Ca2BiVO6 in Cmc21, temperature: 300 by Boltzmann equation in PET-MAD, on a structure that the potential relaxed and DFT didn't → wave-like tunneling fraction of κL at 300 K from the Boltzmann transport equation with a machine learning potential 23.41 %, Γ_4ph/Γ_total of heat-carrying modes (300 K, BTE, ML potential) 8.6 %, phonon mean free path at 50% cumulative lattice thermal conductivity at 300 K (BTE, machine-learning potential) 11.0 nm, MLIP lattice thermal conductivity in the a direction at 300 K from the phonon BTE 1.39 W/mK, κ_lat along the b axis at 300 K from the phonon Boltzmann equation with a machine-learned potential 1.00 W/mK, κph ∥ c (300 K, BTE, ML potential) 2.58 W/mK
ordered Mg0.5Cd0.5Te in R3m, temperature: 300 by Boltzmann equation in PET-MAD, on a structure that the potential relaxed and DFT didn't → wave-like tunneling fraction of κL at 300 K from the Boltzmann transport equation with a machine learning potential 0.78 %, Γ_4ph/Γ_total of heat-carrying modes (300 K, BTE, ML potential) 22.6 %, phonon mean free path at 50% cumulative lattice thermal conductivity at 300 K (BTE, machine-learning potential) 101.7 nm, MLIP lattice thermal conductivity in the a direction at 300 K from the phonon BTE 6.67 W/mK, κ_lat along the b axis at 300 K from the phonon Boltzmann equation with a machine-learned potential 6.67 W/mK, κph ∥ c (300 K, BTE, ML potential) 5.81 W/mK
Li2ZnSnSe4 in I-4, temperature: 300 by Boltzmann equation in PET-MAD, on a structure that the potential relaxed and DFT didn't → wave-like tunneling fraction of κL at 300 K from the Boltzmann transport equation with a machine learning potential 0.96 %, Γ_4ph/Γ_total of heat-carrying modes (300 K, BTE, ML potential) 15.8 %, phonon mean free path at 50% cumulative lattice thermal conductivity at 300 K (BTE, machine-learning potential) 107.7 nm, MLIP lattice thermal conductivity in the a direction at 300 K from the phonon BTE 5.89 W/mK, κ_lat along the b axis at 300 K from the phonon Boltzmann equation with a machine-learned potential 5.89 W/mK, κph ∥ c (300 K, BTE, ML potential) 7.90 W/mK
ordered Hg0.5Zn0.5Se0.5S0.5 in R3m, temperature: 300 by Boltzmann equation in PET-MAD, on a structure that the potential relaxed and DFT didn't → wave-like tunneling fraction of κL at 300 K from the Boltzmann transport equation with a machine learning potential 4.00 %, Γ_4ph/Γ_total of heat-carrying modes (300 K, BTE, ML potential) 32.0 %, phonon mean free path at 50% cumulative lattice thermal conductivity at 300 K (BTE, machine-learning potential) 10.9 nm, MLIP lattice thermal conductivity in the a direction at 300 K from the phonon BTE 2.17 W/mK, κ_lat along the b axis at 300 K from the phonon Boltzmann equation with a machine-learned potential 2.17 W/mK, κph ∥ c (300 K, BTE, ML potential) 0.89 W/mK
PmZnAsO in P4/nmm, temperature: 300 by Boltzmann equation in PET-OMat, on a structure that the potential relaxed and DFT didn't → wave-like tunneling fraction of κL at 300 K from the Boltzmann transport equation with a machine learning potential 2.80 %, Γ_4ph/Γ_total of heat-carrying modes (300 K, BTE, ML potential) 7.2 %, phonon mean free path at 50% cumulative lattice thermal conductivity at 300 K (BTE, machine-learning potential) 13.9 nm, MLIP lattice thermal conductivity in the a direction at 300 K from the phonon BTE 5.68 W/mK, κ_lat along the b axis at 300 K from the phonon Boltzmann equation with a machine-learned potential 5.68 W/mK, κph ∥ c (300 K, BTE, ML potential) 2.28 W/mK
Lu3AlO6 in R-3, temperature: 300, grain: 20 by Boltzmann equation in PET-MAD, on a structure that the potential relaxed and DFT didn't → wave-like tunneling fraction of κL at 300 K from the Boltzmann transport equation with a machine learning potential 4.37 %, Γ_4ph/Γ_total of heat-carrying modes (300 K, BTE, ML potential) 2.8 %, phonon mean free path at 50% cumulative lattice thermal conductivity at 300 K (BTE, machine-learning potential) 98.9 nm, MLIP lattice thermal conductivity in the a direction at 300 K from the phonon BTE 9.97 W/mK, κ_lat along the b axis at 300 K from the phonon Boltzmann equation with a machine-learned potential 9.97 W/mK, κph ∥ c (300 K, BTE, ML potential) 8.85 W/mK
LiAlC2O6 in R-3, temperature: 300, grain: 20 by Boltzmann equation in PET-OMat, on a structure that the potential relaxed and DFT didn't → wave-like tunneling fraction of κL at 300 K from the Boltzmann transport equation with a machine learning potential 7.20 %, Γ_4ph/Γ_total of heat-carrying modes (300 K, BTE, ML potential) 20.1 %, phonon mean free path at 50% cumulative lattice thermal conductivity at 300 K (BTE, machine-learning potential) 14.1 nm, MLIP lattice thermal conductivity in the a direction at 300 K from the phonon BTE 7.89 W/mK, κ_lat along the b axis at 300 K from the phonon Boltzmann equation with a machine-learned potential 7.89 W/mK, κph ∥ c (300 K, BTE, ML potential) 2.90 W/mK
Zn2GeS4 in I-4, temperature: 300 by Boltzmann equation in PET-MAD, on a structure that the potential relaxed and DFT didn't → wave-like tunneling fraction of κL at 300 K from the Boltzmann transport equation with a machine learning potential 0.73 %, Γ_4ph/Γ_total of heat-carrying modes (300 K, BTE, ML potential) 6.8 %, phonon mean free path at 50% cumulative lattice thermal conductivity at 300 K (BTE, machine-learning potential) 135.4 nm, MLIP lattice thermal conductivity in the a direction at 300 K from the phonon BTE 10.82 W/mK, κ_lat along the b axis at 300 K from the phonon Boltzmann equation with a machine-learned potential 10.82 W/mK, κph ∥ c (300 K, BTE, ML potential) 10.54 W/mK
Mg2ZnP2 in P3m1, temperature: 300 by Boltzmann equation in PET-MAD, on a structure that the potential relaxed and DFT didn't → wave-like tunneling fraction of κL at 300 K from the Boltzmann transport equation with a machine learning potential 9.55 %, Γ_4ph/Γ_total of heat-carrying modes (300 K, BTE, ML potential) 10.4 %, phonon mean free path at 50% cumulative lattice thermal conductivity at 300 K (BTE, machine-learning potential) 12.7 nm, MLIP lattice thermal conductivity in the a direction at 300 K from the phonon BTE 2.48 W/mK, κ_lat along the b axis at 300 K from the phonon Boltzmann equation with a machine-learned potential 2.48 W/mK, κph ∥ c (300 K, BTE, ML potential) 1.60 W/mK
C40 CrSi2 in P6222, temperature: 300 by Boltzmann equation in PET-MAD, on a structure that the potential relaxed and DFT didn't → wave-like tunneling fraction of κL at 300 K from the Boltzmann transport equation with a machine learning potential 2.14 %, Γ_4ph/Γ_total of heat-carrying modes (300 K, BTE, ML potential) 6.4 %, phonon mean free path at 50% cumulative lattice thermal conductivity at 300 K (BTE, machine-learning potential) 29.7 nm, MLIP lattice thermal conductivity in the a direction at 300 K from the phonon BTE 16.27 W/mK, κ_lat along the b axis at 300 K from the phonon Boltzmann equation with a machine-learned potential 16.27 W/mK, κph ∥ c (300 K, BTE, ML potential) 24.88 W/mK; vs observed: thermal conductivity 10.5 W/(m K) (single crystal, in the basal plane, 300 K, less the electrons' part), thermal conductivity 14.5 W/(m K) (single crystal, along c, 300 K, less the electrons' part)
cadmium germanium arsenide in I-42d, temperature: 300 by Boltzmann equation in PET-MAD, on a structure that the potential relaxed and DFT didn't → wave-like tunneling fraction of κL at 300 K from the Boltzmann transport equation with a machine learning potential 2.00 %, Γ_4ph/Γ_total of heat-carrying modes (300 K, BTE, ML potential) 11.0 %, phonon mean free path at 50% cumulative lattice thermal conductivity at 300 K (BTE, machine-learning potential) 267.5 nm, MLIP lattice thermal conductivity in the a direction at 300 K from the phonon BTE 8.24 W/mK, κ_lat along the b axis at 300 K from the phonon Boltzmann equation with a machine-learned potential 8.24 W/mK, κph ∥ c (300 K, BTE, ML potential) 8.45 W/mK; vs observed: thermal conductivity 4.18 W/(m K) (single crystal, in the basal plane), thermal conductivity 4.8 W/(m K) (chalcopyrite, 300 K)
AuVO4 in P-1, temperature: 300 by Boltzmann equation in PET-OMat, on a structure that the potential relaxed and DFT didn't → wave-like tunneling fraction of κL at 300 K from the Boltzmann transport equation with a machine learning potential 2.63 %, Γ_4ph/Γ_total of heat-carrying modes (300 K, BTE, ML potential) 4.9 %, phonon mean free path at 50% cumulative lattice thermal conductivity at 300 K (BTE, machine-learning potential) 56.3 nm, MLIP lattice thermal conductivity in the a direction at 300 K from the phonon BTE 6.69 W/mK, κ_lat along the b axis at 300 K from the phonon Boltzmann equation with a machine-learned potential 8.53 W/mK, κph ∥ c (300 K, BTE, ML potential) 6.85 W/mK
calcium gallium germanium garnet in Ia-3d, temperature: 300 by Boltzmann equation in PET-MAD, on a structure that the potential relaxed and DFT didn't → wave-like tunneling fraction of κL at 300 K from the Boltzmann transport equation with a machine learning potential 14.00 %, Γ_4ph/Γ_total of heat-carrying modes (300 K, BTE, ML potential) 3.0 %, phonon mean free path at 50% cumulative lattice thermal conductivity at 300 K (BTE, machine-learning potential) 69.9 nm, MLIP lattice thermal conductivity in the a direction at 300 K from the phonon BTE 7.35 W/mK, κ_lat along the b axis at 300 K from the phonon Boltzmann equation with a machine-learned potential 7.35 W/mK, κph ∥ c (300 K, BTE, ML potential) 7.35 W/mK
AlSiTe in R-3m, temperature: 300 by Boltzmann equation in PET-OMAD, on a structure that the potential relaxed and DFT didn't → wave-like tunneling fraction of κL at 300 K from the Boltzmann transport equation with a machine learning potential 0.26 %, Γ_4ph/Γ_total of heat-carrying modes (300 K, BTE, ML potential) 11.4 %, phonon mean free path at 50% cumulative lattice thermal conductivity at 300 K (BTE, machine-learning potential) 105.7 nm, MLIP lattice thermal conductivity in the a direction at 300 K from the phonon BTE 27.94 W/mK, κ_lat along the b axis at 300 K from the phonon Boltzmann equation with a machine-learned potential 27.94 W/mK, κph ∥ c (300 K, BTE, ML potential) 2.01 W/mK
ZnIn2SnO6 in R3, temperature: 300 by Boltzmann equation in PET-OMAD, on a structure that the potential relaxed and DFT didn't → wave-like tunneling fraction of κL at 300 K from the Boltzmann transport equation with a machine learning potential 5.40 %, Γ_4ph/Γ_total of heat-carrying modes (300 K, BTE, ML potential) 8.7 %, phonon mean free path at 50% cumulative lattice thermal conductivity at 300 K (BTE, machine-learning potential) 40.5 nm, MLIP lattice thermal conductivity in the a direction at 300 K from the phonon BTE 6.14 W/mK, κ_lat along the b axis at 300 K from the phonon Boltzmann equation with a machine-learned potential 6.14 W/mK, κph ∥ c (300 K, BTE, ML potential) 5.18 W/mK
YScO3 in Pnma, temperature: 300 by Boltzmann equation in PET-MAD, on a structure that the potential relaxed and DFT didn't → wave-like tunneling fraction of κL at 300 K from the Boltzmann transport equation with a machine learning potential 12.00 %, Γ_4ph/Γ_total of heat-carrying modes (300 K, BTE, ML potential) 8.0 %, phonon mean free path at 50% cumulative lattice thermal conductivity at 300 K (BTE, machine-learning potential) 21.1 nm, MLIP lattice thermal conductivity in the a direction at 300 K from the phonon BTE 3.69 W/mK, κ_lat along the b axis at 300 K from the phonon Boltzmann equation with a machine-learned potential 4.62 W/mK, κph ∥ c (300 K, BTE, ML potential) 5.11 W/mK; vs observed: YScO3 (cubic sesquioxide, Ia-3): thermal conductivity 4.1 W/(m K) (single crystal, undoped)
Mn5O8 in C2/m, temperature: 300 by Boltzmann equation in PET-OMat, on a structure that the potential relaxed and DFT didn't → wave-like tunneling fraction of κL at 300 K from the Boltzmann transport equation with a machine learning potential 4.00 %, Γ_4ph/Γ_total of heat-carrying modes (300 K, BTE, ML potential) 5.4 %, phonon mean free path at 50% cumulative lattice thermal conductivity at 300 K (BTE, machine-learning potential) 31.9 nm, MLIP lattice thermal conductivity in the a direction at 300 K from the phonon BTE 6.84 W/mK, κ_lat along the b axis at 300 K from the phonon Boltzmann equation with a machine-learned potential 9.85 W/mK, κph ∥ c (300 K, BTE, ML potential) 9.85 W/mK
SrMg3SiN4 in I41/a, temperature: 300 by Boltzmann equation in PET-MAD, on a structure that the potential relaxed and DFT didn't → wave-like tunneling fraction of κL at 300 K from the Boltzmann transport equation with a machine learning potential 18.29 %, Γ_4ph/Γ_total of heat-carrying modes (300 K, BTE, ML potential) 4.3 %, phonon mean free path at 50% cumulative lattice thermal conductivity at 300 K (BTE, machine-learning potential) 83.1 nm, MLIP lattice thermal conductivity in the a direction at 300 K from the phonon BTE 4.49 W/mK, κ_lat along the b axis at 300 K from the phonon Boltzmann equation with a machine-learned potential 4.49 W/mK, κph ∥ c (300 K, BTE, ML potential) 4.65 W/mK
magnesium metaborate in C2/c, temperature: 300 by Boltzmann equation in PET-MAD, on a structure that the potential relaxed and DFT didn't → wave-like tunneling fraction of κL at 300 K from the Boltzmann transport equation with a machine learning potential 3.00 %, Γ_4ph/Γ_total of heat-carrying modes (300 K, BTE, ML potential) 8.0 %, phonon mean free path at 50% cumulative lattice thermal conductivity at 300 K (BTE, machine-learning potential) 24.8 nm, MLIP lattice thermal conductivity in the a direction at 300 K from the phonon BTE 13.48 W/mK, κ_lat along the b axis at 300 K from the phonon Boltzmann equation with a machine-learned potential 16.79 W/mK, κph ∥ c (300 K, BTE, ML potential) 26.28 W/mK
RuAsTe in P21/c, temperature: 300 by Boltzmann equation in PET-MAD, on a structure that the potential relaxed and DFT didn't → wave-like tunneling fraction of κL at 300 K from the Boltzmann transport equation with a machine learning potential 0.50 %, Γ_4ph/Γ_total of heat-carrying modes (300 K, BTE, ML potential) 4.1 %, phonon mean free path at 50% cumulative lattice thermal conductivity at 300 K (BTE, machine-learning potential) 72.4 nm, MLIP lattice thermal conductivity in the a direction at 300 K from the phonon BTE 18.51 W/mK, κ_lat along the b axis at 300 K from the phonon Boltzmann equation with a machine-learned potential 20.35 W/mK, κph ∥ c (300 K, BTE, ML potential) 20.26 W/mK
TaSbO5 in C2/c, temperature: 300 by Boltzmann equation in PET-MAD, on a structure that the potential relaxed and DFT didn't → wave-like tunneling fraction of κL at 300 K from the Boltzmann transport equation with a machine learning potential 14.00 %, Γ_4ph/Γ_total of heat-carrying modes (300 K, BTE, ML potential) 13.0 %, phonon mean free path at 50% cumulative lattice thermal conductivity at 300 K (BTE, machine-learning potential) 17.3 nm, MLIP lattice thermal conductivity in the a direction at 300 K from the phonon BTE 9.54 W/mK, κ_lat along the b axis at 300 K from the phonon Boltzmann equation with a machine-learned potential 3.38 W/mK, κph ∥ c (300 K, BTE, ML potential) 2.09 W/mK
Ca4CdSe5 in R3m, temperature: 300 by Boltzmann equation in PET-MAD, on a structure that the potential relaxed and DFT didn't → wave-like tunneling fraction of κL at 300 K from the Boltzmann transport equation with a machine learning potential 3.60 %, Γ_4ph/Γ_total of heat-carrying modes (300 K, BTE, ML potential) 15.9 %, phonon mean free path at 50% cumulative lattice thermal conductivity at 300 K (BTE, machine-learning potential) 20.8 nm, MLIP lattice thermal conductivity in the a direction at 300 K from the phonon BTE 4.35 W/mK, κ_lat along the b axis at 300 K from the phonon Boltzmann equation with a machine-learned potential 4.35 W/mK, κph ∥ c (300 K, BTE, ML potential) 2.14 W/mK
magnesium metagermanate in C2/c, temperature: 300 by Boltzmann equation in PET-MAD, on a structure that the potential relaxed and DFT didn't → wave-like tunneling fraction of κL at 300 K from the Boltzmann transport equation with a machine learning potential 3.95 %, Γ_4ph/Γ_total of heat-carrying modes (300 K, BTE, ML potential) 2.7 %, phonon mean free path at 50% cumulative lattice thermal conductivity at 300 K (BTE, machine-learning potential) 61.2 nm, MLIP lattice thermal conductivity in the a direction at 300 K from the phonon BTE 10.12 W/mK, κ_lat along the b axis at 300 K from the phonon Boltzmann equation with a machine-learned potential 9.22 W/mK, κph ∥ c (300 K, BTE, ML potential) 16.96 W/mK
copper zinc silicon sulfide in I-42m, temperature: 300 by Boltzmann equation in PET-MAD, on a structure that the potential relaxed and DFT didn't → wave-like tunneling fraction of κL at 300 K from the Boltzmann transport equation with a machine learning potential 2.82 %, Γ_4ph/Γ_total of heat-carrying modes (300 K, BTE, ML potential) 16.4 %, phonon mean free path at 50% cumulative lattice thermal conductivity at 300 K (BTE, machine-learning potential) 118.4 nm, MLIP lattice thermal conductivity in the a direction at 300 K from the phonon BTE 5.26 W/mK, κ_lat along the b axis at 300 K from the phonon Boltzmann equation with a machine-learned potential 5.26 W/mK, κph ∥ c (300 K, BTE, ML potential) 4.66 W/mK
Ca2Ti3O8 in C2/m, temperature: 300, grain: 20 by Boltzmann equation in PET-MAD, on a structure that the potential relaxed and DFT didn't → wave-like tunneling fraction of κL at 300 K from the Boltzmann transport equation with a machine learning potential 24.77 %, Γ_4ph/Γ_total of heat-carrying modes (300 K, BTE, ML potential) 16.3 %, phonon mean free path at 50% cumulative lattice thermal conductivity at 300 K (BTE, machine-learning potential) 9.9 nm, MLIP lattice thermal conductivity in the a direction at 300 K from the phonon BTE 2.83 W/mK, κ_lat along the b axis at 300 K from the phonon Boltzmann equation with a machine-learned potential 3.64 W/mK, κph ∥ c (300 K, BTE, ML potential) 3.87 W/mK
CuZnAlTe3 in Cm, temperature: 300 by Boltzmann equation in PET-MAD, on a structure that the potential relaxed and DFT didn't → wave-like tunneling fraction of κL at 300 K from the Boltzmann transport equation with a machine learning potential 0.52 %, Γ_4ph/Γ_total of heat-carrying modes (300 K, BTE, ML potential) 15.6 %, phonon mean free path at 50% cumulative lattice thermal conductivity at 300 K (BTE, machine-learning potential) 160.8 nm, MLIP lattice thermal conductivity in the a direction at 300 K from the phonon BTE 10.37 W/mK, κ_lat along the b axis at 300 K from the phonon Boltzmann equation with a machine-learned potential 11.00 W/mK, κph ∥ c (300 K, BTE, ML potential) 10.13 W/mK
zircon-type ScVO4 in I41/amd, temperature: 300 by Boltzmann equation in PET-MAD, on a structure that the potential relaxed and DFT didn't → wave-like tunneling fraction of κL at 300 K from the Boltzmann transport equation with a machine learning potential 18.10 %, Γ_4ph/Γ_total of heat-carrying modes (300 K, BTE, ML potential) 11.6 %, phonon mean free path at 50% cumulative lattice thermal conductivity at 300 K (BTE, machine-learning potential) 3.5 nm, MLIP lattice thermal conductivity in the a direction at 300 K from the phonon BTE 3.78 W/mK, κ_lat along the b axis at 300 K from the phonon Boltzmann equation with a machine-learned potential 3.78 W/mK, κph ∥ c (300 K, BTE, ML potential) 4.57 W/mK
Sr4SbAsO in I4mm, temperature: 300 by Boltzmann equation in PET-MAD, on a structure that the potential relaxed and DFT didn't → wave-like tunneling fraction of κL at 300 K from the Boltzmann transport equation with a machine learning potential 6.63 %, Γ_4ph/Γ_total of heat-carrying modes (300 K, BTE, ML potential) 12.1 %, phonon mean free path at 50% cumulative lattice thermal conductivity at 300 K (BTE, machine-learning potential) 17.1 nm, MLIP lattice thermal conductivity in the a direction at 300 K from the phonon BTE 2.10 W/mK, κ_lat along the b axis at 300 K from the phonon Boltzmann equation with a machine-learned potential 2.10 W/mK, κph ∥ c (300 K, BTE, ML potential) 1.27 W/mK
K2LiGaF6 in Fm-3m, temperature: 300 by Boltzmann equation in PET-MAD, on a structure that the potential relaxed and DFT didn't → wave-like tunneling fraction of κL at 300 K from the Boltzmann transport equation with a machine learning potential 18.40 %, Γ_4ph/Γ_total of heat-carrying modes (300 K, BTE, ML potential) 18.1 %, phonon mean free path at 50% cumulative lattice thermal conductivity at 300 K (BTE, machine-learning potential) 7.7 nm, MLIP lattice thermal conductivity in the a direction at 300 K from the phonon BTE 2.43 W/mK, κ_lat along the b axis at 300 K from the phonon Boltzmann equation with a machine-learned potential 2.43 W/mK, κph ∥ c (300 K, BTE, ML potential) 2.43 W/mK
cadmium selenide in F-43m, temperature: 300 by Boltzmann equation in PET-MAD, on a structure that the potential relaxed and DFT didn't → wave-like tunneling fraction of κL at 300 K from the Boltzmann transport equation with a machine learning potential 2.12 %, Γ_4ph/Γ_total of heat-carrying modes (300 K, BTE, ML potential) 44.8 %, phonon mean free path at 50% cumulative lattice thermal conductivity at 300 K (BTE, machine-learning potential) 282.8 nm, MLIP lattice thermal conductivity in the a direction at 300 K from the phonon BTE 9.61 W/mK, κ_lat along the b axis at 300 K from the phonon Boltzmann equation with a machine-learned potential 9.61 W/mK, κph ∥ c (300 K, BTE, ML potential) 9.61 W/mK; vs observed: CdSe (hexagonal, P63mc): thermal conductivity 6.9 W/(m K) (single crystal, along c); CdSe (hexagonal, point group 6mm, P63mc): thermal conductivity 6.2 W/(m K) (single crystal, in the basal plane, 293 K)
ordered MgTe0.75Se0.25 in P-4m2, temperature: 300 by Boltzmann equation in PET-MAD, on a structure that the potential relaxed and DFT didn't → wave-like tunneling fraction of κL at 300 K from the Boltzmann transport equation with a machine learning potential 0.71 %, Γ_4ph/Γ_total of heat-carrying modes (300 K, BTE, ML potential) 13.8 %, phonon mean free path at 50% cumulative lattice thermal conductivity at 300 K (BTE, machine-learning potential) 131.5 nm, MLIP lattice thermal conductivity in the a direction at 300 K from the phonon BTE 12.09 W/mK, κ_lat along the b axis at 300 K from the phonon Boltzmann equation with a machine-learned potential 12.09 W/mK, κph ∥ c (300 K, BTE, ML potential) 10.99 W/mK
scandium arsenide in Fm-3m, temperature: 300 by Boltzmann equation in PET-MAD, on a structure that the potential relaxed and DFT didn't → wave-like tunneling fraction of κL at 300 K from the Boltzmann transport equation with a machine learning potential 0.00 %, Γ_4ph/Γ_total of heat-carrying modes (300 K, BTE, ML potential) 23.0 %, phonon mean free path at 50% cumulative lattice thermal conductivity at 300 K (BTE, machine-learning potential) 33.6 nm, MLIP lattice thermal conductivity in the a direction at 300 K from the phonon BTE 24.67 W/mK, κ_lat along the b axis at 300 K from the phonon Boltzmann equation with a machine-learned potential 24.67 W/mK, κph ∥ c (300 K, BTE, ML potential) 24.67 W/mK